| formula | space group | case | method | remark | result | expt. |
|---|---|---|---|---|---|---|
| Sc$_{4}$InN$_{5}$ | Immm | - | OFR2 | - | hole mass (harmonic mean over directions) 0.472 m_e | - |
| LaPtZnAl$_{2}$ | I4mm | - | PBEsol | - | formation energy -0.77 eV/atom | - |
| Cs2Rb2OBr2 | I4/mmm | - | DD-RSH-CAM | - | theoretical band gap 4.14 eV | - |
| CaLa$_{2}$ZrO$_{6}$ | R3 | - | SG4 | - | theoretical band gap 4.34 eV | - |
| tetragonal silver indium sulfide | - | under biaxial strain of -3% in the (001) plane | LDA | - | theoretical band gap 0.37 eV | unstrained AgInS2 (I-42d): band gap 1.86 eV (300 K, polarized electroreflectance) |
| BaSiP$_{2}$O$_{8}$ | C2/m | uniaxial ε_[010] = -3%, ε$_{⊥}$ = 0 | BLYP | - | theoretical smallest direct gap 5.831 eV | - |
| SnSi$_{4}$ | R$\bar{3}$m | - | r2SCAN | - | volume 22.8 Å³/atom | - |
| Cu$_{2}$ZnSnSeTe$_{3}$ | Cm | under biaxial strain of +3% in the (001) plane | PET-OMat-S (machine-learned potential) | - | lowest optical phonon at the zone centre (negative if imaginary) 50.47 cm⁻¹ | - |
| Mg$_{2}$CdZn$_{2}$S$_{5}$ | I$\bar{4}$m2 | - | LDA | - | hole mass (harmonic mean over directions) 0.818 m_e; shear modulus (Hill average) 21.66 GPa; Young's modulus (Hill average) 58.90 GPa; elastic constant C11 106.8 GPa; elastic constant C12 40.42 GPa | - |
| Hg$_{5}$Se$_{4}$Te | R3m | -2.4% [0001] uniaxial strain | Stillinger-Weber (force field) | - | lowest optical phonon at the zone centre (negative if imaginary) 24.32 cm⁻¹ | - |
| Cs$_{2}$InGaSe$_{4}$ | C2 | - | LDA | - | longitudinal speed of sound in a polycrystal 2.365 km/s; transverse speed of sound in a polycrystal 1.257 km/s; elastic Debye temperature 130.3 K | - |
| Be$_{2}$Zn$_{3}$Se$_{4}$Te | R3m | biaxially strained by -3% in the (11$\bar{2}$0) plane, cell otherwise fixed | HSE06 | - | mean distance to the nearest neighbour 2.325 Å; shortest distance from Be to its first shell of neighbours 2.169 Å; longest distance from Be to its first shell of neighbours 2.388 Å | - |
| cubic aluminum phosphide | - | - | GFN1-xTB (tight binding) | - | volume 21.5 Å³/atom | - |
| La$_{3}$Tl$_{3}$SeS$_{2}$Te$_{3}$ | Cm | - | PBEsol | - | hole mass (harmonic mean over directions) 0.310 m_e; shear modulus (Hill average) 17.89 GPa; Young's modulus (Hill average) 45.65 GPa; highest zone-centre vibration of the computed cell 209.3 cm⁻¹; energy of mixing from LaTlSeTe and LaTlSTe in the R3m structure 0.311 meV/atom; Poisson's ratio (Hill average) 0.276 | - |
| Al$_{3}$GaP$_{2}$As$_{2}$ | Pmm2 | - | LDA | - | formation energy -0.49 eV/atom | - |
| BaMgZn$_{2}$ | Fm$\bar{3}$m | - | HSE06 | doubtful: it includes the strain energy of another functional's geometry | formation energy -0.07 eV/atom | - |
| La$_{3}$SnN | Pm$\bar{3}$m | - | HSE06 | - | volume 26.5 Å³/atom | - |
| alpha-oxygen | - | under 6 GPa pressure | r2SCAN+D3(BJ)+SOC | - | theoretical band gap 1.40 eV | - |
| ScNbGa | P4/nmm | - | MACE-MPA-0 (machine-learned potential) | - | lowest optical phonon at the zone centre (negative if imaginary) 95.55 cm⁻¹ | - |
| KSnFI$_{2}$ | P2$_{1}$/m | biaxially strained by +3% in the (001) plane, cell otherwise fixed | r2SCAN+D3(BJ) | - | energy relative to the unstrained cell 6.234 meV/atom; mean in-plane stress, positive in tension 0.950 GPa | - |
| Cu3Au-type Pt$_{3}$Sn | - | - | optB88-vdW | - | volume 16.8 Å³/atom | volume 16.00 Å³/atom (diffraction) |
| K2HfNbO6 | Fm-3m | - | r2SCAN | - | volume 13.4 Å³/atom | - |
| NbMoGe$_{4}$ | C2/m | - | HSE03 | - | density of states within about 0.2 eV of the Fermi level 0.263 states/eV per atom | - |
| Ti2AlC | R-3m | - | r2SCAN | - | formation energy -0.78 eV/atom | - |